## columbite-type Nb2CaO6
HSE06+D3 results
theoretical least direct gap: 5.49 eV

## orthorhombic Nb2Bi2SrO9 in Cmc21
HSE06, corrected for spin-orbit coupling results
theoretical least direct gap: 3.80 eV
measured: band gap = 3.43 eV (powder, UV-visible absorption edge)

## iridarsenite (IrAs2)
PBE0 results
theoretical least direct gap: 2.23 eV

## wurtzite-stannite CdLi2GeS4
HSE results
theoretical least direct gap: 3.47 eV
measured: band gap = 3.1 eV